Simulation summary

At the r²SCAN level, CdAsP in I2_12_12_1, no. 24 (remark: without LO-TO splitting) shows a highest zone-center phonon of 365 cm-1. According to r2SCAN+U+rVV10, cobalt tetrachloroaluminate (CoAl2Cl8) in C2/c, no. 15 (remark: without LO-TO splitting) has a highest zone-center phonon of 549 cm-1. At the r2SCAN+rVV10 level, CsYbCl3 in Pm-3m, no. 221 (remark: without LO-TO splitting) shows a highest zone-center phonon of 251 cm-1. According to r²SCAN, C15 EuPt2 (remark: without LO-TO splitting) has a highest zone-center phonon of 206 cm-1. At the r²SCAN level, shandite-type Pd3Tl2S2 (remark: without LO-TO splitting) shows a highest zone-center phonon of 342 cm-1. At the r²SCAN level, PrMgPt in P-62m, no. 189 (remark: without LO-TO splitting) shows a highest zone-center phonon of 277 cm-1. At the r²SCAN level, Y2HfO5 in Cmcm (remark: without LO-TO splitting) shows a highest zone-center phonon of 715 cm-1. At the r2SCAN+rVV10 level, Sr6P3N in R-3, no. 148 (remark: without LO-TO splitting) shows a highest zone-center phonon of 338 cm-1. According to r2SCAN+rVV10, SnN2S2 in C2/m, no. 12 (remark: without LO-TO splitting) has a highest zone-center phonon of 2401 cm-1. According to r2SCAN+U, RbMnZrF7 in Cmcm (remark: has imaginary modes; without LO-TO splitting) has a highest zone-center phonon of 583 cm-1. At the r²SCAN level, Sr2IrO5 in Pnma, no. 62 (remark: has imaginary modes; without LO-TO splitting) shows a highest zone-center phonon of 769 cm-1. According to PBEsol+U, BaEu2PtO5 in P-4b2, no. 117 (remark: without LO-TO splitting) has a highest zone-center phonon of 723 cm-1. At the r2SCAN+U level, CaY2MoO6 in P1, no. 1 (remark: without LO-TO splitting) shows a highest zone-center phonon of 648 cm-1. As measured, Ho2O3 (Ia-3) has a highest zone-centre phonon of 590 cm⁻¹ (powder, Raman). According to r²SCAN, cubic holmium sesquioxide (remark: without LO-TO splitting) has a highest zone-center phonon of 603 cm-1. According to r²SCAN, TiAl3-type TaPd3 (remark: without LO-TO splitting) has a highest zone-center phonon of 216 cm-1. According to r²SCAN, TlCr2V3S8 in Cm (remark: has imaginary modes; without LO-TO splitting) has a highest zone-center phonon of 402 cm-1. At the r2SCAN+rVV10 level, Ba5Ga4Se10 in Fmm2 (remark: without LO-TO splitting) shows a highest zone-center phonon of 315 cm-1. At the r2SCAN+U level, AgCoInF6 in P-31c, no. 163 (remark: without LO-TO splitting) shows a highest zone-center phonon of 474 cm-1. At the r²SCAN level, BaZr2O5 in C2/m, no. 12 (remark: without LO-TO splitting) shows a highest zone-center phonon of 779 cm-1. At the r²SCAN level, Ag4ZrF10 in I4/m, no. 87 (remark: has imaginary modes; without LO-TO splitting) shows a highest zone-center phonon of 517 cm-1. According to r2SCAN+U, NiInGaF6 in P312 (remark: without LO-TO splitting) has a highest zone-center phonon of 511 cm-1. According to r²SCAN, RbH2PO4 in I-42d (remark: has imaginary modes; without LO-TO splitting) has a highest zone-center phonon of 1370 cm-1. Experimentally, Y3Al5O12 (Ia-3d) has a highest zone-centre phonon of 857 cm⁻¹ (garnet, powder, 300 K, Raman spectroscopy). At the r²SCAN level, YAG (Y3Al5O12) in Ia-3d (remark: without LO-TO splitting) shows a highest zone-center phonon of 867 cm-1. According to r²SCAN, LaV2Al20 in Fd-3m, no. 227 (remark: without LO-TO splitting) has a highest zone-center phonon of 431 cm-1.